compound  symmetry  system  functional  remark  calculated bandgap [eV]  experimental value
CaSbO2I  Cmcm  -  GGA-PBEsol  -  2.6  -
CsCl-type SeTh  -  -  r²SCAN  -  0.0  SeTh (Fm-3m): band gap = 0 eV (a metal, no gap)
rhombohedral HgMgO2  R-3m, no. 166  -  HSE06  -  3.2  -
tetragonal As3Ga4Sb  I-42m, no. 121  -  HSE06  -  1.1  GaAs0.75Sb0.25 (alloy, F-43m): band gap = 1.08 eV (film, 300 K, photoemission)
monoclinic HfSSe  P2/m, no. 10  -  r2SCAN+rVV10  -  1.1  -
Er2ScNi2  C2/m  no spin  r²SCAN  4f levels left out  0.0  -
rhombohedral Ba3Cu2H8  R-3m, no. 166  -  HSE06  -  2.7  -
orthorhombic AgNbO7Se2  Cmcm, no. 63  -  HSE06+D3  -  3.1  band gap = 3.12 eV (powder, 295 K, diffuse reflectance)